{"compound": "scandium indium aluminum nitride Sc3InAlN5", "space_group": "Cm", "system": "+3.6% biaxial strain in the (100) plane", "method": "SevenNet-l3i5+D3(BJ) (machine-learned potential)", "volume [Å³ per atom]": 11.5}
{"compound": "CuPt-ordered AlInP2", "space_group": "R3m", "system": "-3% biaxial strain in the (0001) plane", "method": "PET-OMAD-S (machine-learned potential)", "volume [Å³ per atom]": 21.9}
{"compound": "Ru-Co compound RuCo", "space_group": "P2/m", "method": "DFT (PBE)", "volume [Å³ per atom]": 12.3}
{"compound": "LaRu3Si2", "space_group": "P6/mmm", "system": "+1.5% uniaxial strain along [0001]", "method": "DFT (PBE)", "volume [Å³ per atom]": 16.9, "measured": "unstrained LaRu3Si2 (P63/m): volume = 16.55 Å³/atom (diffraction)"}
{"compound": "TaSi3C2Ge2", "space_group": "P3m1", "system": "at 15 GPa", "method": "PET-OMat-S (machine-learned potential)", "volume [Å³ per atom]": 13.2}
{"compound": "Zn5Hg2S6Te", "space_group": "R3m", "system": "+2% biaxial strain in the (0001) plane", "method": "DFT-LDA", "volume [Å³ per atom]": 22.3}
{"compound": "Ga3P2As", "space_group": "I-4m2", "method": "GFN1-xTB (tight binding)", "volume [Å³ per atom]": 23.0}
{"compound": "CuLiB2C2", "space_group": "P-3m1", "method": "SevenNet-l3i5 (machine-learned potential)", "volume [Å³ per atom]": 7.7}
{"compound": "rock-salt GeS", "space_group": "Fm-3m", "method": "rSCAN", "volume [Å³ per atom]": 19.5, "measured": "GeS (Pnma): volume = 20.54 Å³/atom (diffraction)"}
{"compound": "SnSSe", "space_group": "C2/m", "system": "-1.5% uniaxial strain along [010]", "method": "PBE+D3(BJ)", "volume [Å³ per atom]": 23.9}
{"compound": "SnSi2", "space_group": "C2/m", "method": "DFT (PBE)", "volume [Å³ per atom]": 25.0}
{"compound": "SnPbSTe", "space_group": "R3m", "system": "at 2 GPa", "method": "DFT-LDA", "volume [Å³ per atom]": 26.4}
{"compound": "Sr2Ni3F10", "space_group": "C2/m", "method": "PBE+U", "volume [Å³ per atom]": 12.8}
{"compound": "Pd3Pb2S2", "space_group": "R-3m", "system": "-2% uniaxial strain along [11-20]", "method": "DFT (PBEsol)", "volume [Å³ per atom]": 20.0}
{"compound": "SnSi9", "space_group": "R3m", "method": "DFT (PBEsol)", "volume [Å³ per atom]": 21.3}
{"compound": "gadolinium rhenium carbide Gd3ReC7", "space_group": "Cmcm", "method": "PBE+U", "volume [Å³ per atom]": 12.9}
{"compound": "copper cobalt titanium oxide CuCoTiO4", "space_group": "Imma", "system": "-1% biaxial strain in the (001) plane", "method": "PET-OMAD-S (machine-learned potential)", "volume [Å³ per atom]": 9.8}
{"compound": "copper(II) sulfide", "space_group": "P42/mmc", "system": "+3% uniaxial strain along [110]", "method": "MACE-MPA-0 (machine-learned potential)", "volume [Å³ per atom]": 18.1, "measured": "unstrained CuS (P63/mmc): volume = 17.04 Å³/atom (diffraction)"}
{"compound": "Ag-Cu-Sn compound AgCu2Sn", "space_group": "Pmn21", "system": "-1% biaxial strain in the (001) plane", "method": "PET-OMAD-S (machine-learned potential)", "volume [Å³ per atom]": 15.2}
{"compound": "indium gallium phosphide InGa3P4", "space_group": "Cm", "system": "+1.2% biaxial strain in the (100) plane", "method": "DFT (PBEsol)", "volume [Å³ per atom]": 21.7}
{"compound": "In2CuAsS2", "space_group": "I-4m2", "method": "DFT (PBEsol)", "volume [Å³ per atom]": 23.1}
{"compound": "In4BAsSb4", "space_group": "R3m", "method": "vdW-DF-cx", "volume [Å³ per atom]": 30.8}
{"compound": "cubic lead zirconate", "space_group": "Pm-3m", "method": "CHGNet 0.3.0 (machine-learned potential)", "volume [Å³ per atom]": 14.9, "measured": "PbZrO3 (Pbam): volume = 14.27 Å³/atom (100 K, diffraction)"}
{"compound": "tin germanide SnGe13", "space_group": "Cm", "system": "-2% biaxial strain in the (010) plane", "method": "SevenNet-l3i5 (machine-learned potential)", "volume [Å³ per atom]": 24.0}
{"compound": "Ti-Ta-W-Co compound Ti2TaWCo8", "space_group": "R3m", "system": "+2% biaxial strain in the (0001) plane", "method": "EAM (force field)", "volume [Å³ per atom]": 13.3}
{"compound": "hafnium zirconium oxide HfZr2O6", "space_group": "Immm", "method": "DFT (PBE)", "volume [Å³ per atom]": 11.1}
{"compound": "AlSb", "space_group": "F-43m", "system": "-1.5% biaxial strain in the (001) plane", "method": "DFT-LDA", "volume [Å³ per atom]": 28.3, "measured": "unstrained AlSb (F-43m): volume = 28.86 Å³/atom (diffraction)"}
{"compound": "GeSi3O8", "space_group": "C2/m", "system": "+1% biaxial strain in the (100) plane", "method": "rigid-ion Morse (force field)", "volume [Å³ per atom]": 8.7}
{"compound": "HZO", "space_group": "Cmmm", "method": "MACE-MPA-0 (machine-learned potential)", "volume [Å³ per atom]": 13.0}
{"compound": "Hf3Zr4N7", "space_group": "C2/m", "system": "+1% biaxial strain in the (100) plane", "method": "PET-OMat-S (machine-learned potential)", "volume [Å³ per atom]": 12.1}
{"compound": "Si3CO8", "space_group": "C2", "method": "SevenNet-0 (machine-learned potential)", "volume [Å³ per atom]": 12.4}
{"compound": "In2Tl2IClBr2", "space_group": "P4mm", "system": "-2.4% uniaxial strain along [110]", "method": "DFT (PBE)", "volume [Å³ per atom]": 34.9}